formula	space group	method	remark	result	experimental value
Na3CaY3Te7	R3m, No. 160	r2SCAN+rVV10	-	density ρ 4.79 g/cm³; energy above the convex hull of competing phases 30 meV per atom; crystal binding energy relative to isolated atoms 4.18 eV per atom	-
ZrMo2O5	C2/m, No. 12	r²SCAN	-	formation energy -2.4 eV per atom	-
Cu2VO3	P-1, No. 2	r2SCAN+U	-	site magnetic moment (max.) 1.42 Bohr magnetons; magnetization 0.00 T; energy advantage of parallel spin alignment over the best alternative arrangement -37 meV per magnetic atom	-
MnNi6Be3Si2	P4/nmm	r²SCAN	-	site magnetic moment (max.) 3.74 Bohr magnetons; magnetization 0.00 T; magnitude of the spin polarisation of the Fermi-level density of states 0.00 %; energy advantage of parallel spin alignment over the best alternative arrangement -77 meV per magnetic atom	-
ErFe3N4	P2_1, No. 4	r²SCAN	4f moments left out	net spin moment 0.0 μ_B/atom	-
Sr5C2Te	P2/c	r²SCAN	the magnetic order is undecided	site magnetic moment (max.) 0.04 Bohr magnetons; magnetization 0.01 T; magnitude of the spin polarisation of the Fermi-level density of states 2 %	-
Ca3AlAs3	Pnma, No. 62	r²SCAN	-	formation energy -1.3 eV per atom	-
NiAuTe	P21/m	r2SCAN+rVV10	-	atomic volume 20 Å³ per atom	-
Y3FeC	Cmcm, No. 63	PBEsol	-	site magnetic moment (max.) 1.55 Bohr magnetons; magnetization 0.00 T; magnitude of the spin polarisation of the Fermi-level density of states 0.00 %; energy advantage of parallel spin alignment over the best alternative arrangement -21 meV per magnetic atom	-
silicon monoselenide	Pnma, No. 62	r2SCAN+rVV10	-	atomic volume 22 Å³ per atom	-
Li8TiAl7Si8	F-43m, No. 216	r²SCAN	-	bulk modulus K 67 GPa	-
CaAl3P3	R3m	r²SCAN	-	formation energy -0.8 eV per atom	-
VMnC	P4/mmm, No. 123	r²SCAN	-	formation energy -0.3 eV per atom	-
AlVO3	R-3, No. 148	r2SCAN+U	-	shear modulus of elasticity 115 GPa; Young's modulus (Y) 297 GPa	-
Hf3WN6	R3, No. 146	r²SCAN	-	density ρ 10.87 g/cm³; energy above the convex hull of competing phases 9 meV per atom; crystal binding energy relative to isolated atoms 7.05 eV per atom	-
Sc4As2S3	Immm	PET-MAD, harmonic, on a structure that the potential relaxed and DFT didn't	-	wavenumber of the lowest-lying q = 0 optical phonon computed with an ML potential (negative for an unstable mode) 93 cm⁻¹; maximum phonon frequency at Γ from a machine-learned interatomic potential (no NAC) 329 cm⁻¹; phonon ω_min over cell-doubling q (ML potential, < 0 if imaginary) 37 cm⁻¹; largest imaginary phonon frequency from a machine-learning potential (given as negative, 0 if none) 0 cm⁻¹; MLIP maximum phonon frequency 338 cm⁻¹; ⟨ωph⟩ (ML potential) 200 cm⁻¹	-
LiCo2Ge	Fm-3m	r²SCAN	-	site magnetic moment (max.) 0.60 Bohr magnetons; magnetization 0.00 T; magnitude of the spin polarisation of the Fermi-level density of states 0.00 %; energy advantage of parallel spin alignment over the best alternative arrangement -6 meV per magnetic atom	-
YZn2MoO6	P1	r²SCAN	-	density ρ 5.82 g/cm³; energy above the convex hull of competing phases 146 meV per atom; crystal binding energy relative to isolated atoms 5.25 eV per atom	-
ZnScInSe4	C2/c, No. 15	r2SCAN+rVV10	-	calculated minimum direct band gap 1.48 eV	-
Sc3O4	Pnma, No. 62	r²SCAN	-	formation energy -3.6 eV per atom	-
CaAgSb	Pnma, No. 62	r2SCAN+rVV10	-	atomic volume 25 Å³ per atom	volume = 24.75 Å³/atom (diffraction)
BiCu3SnS4	P3m1	r2SCAN+rVV10	-	formation energy -0.3 eV per atom	-
YTh3Cr8Al6C6	Cm, No. 8	r²SCAN	-	shear modulus of elasticity 95 GPa; Young's modulus (Y) 225 GPa	-
CoMn2S3	R-3m, No. 166	r2SCAN+rVV10	-	net spin moment 0.0 μ_B/atom	-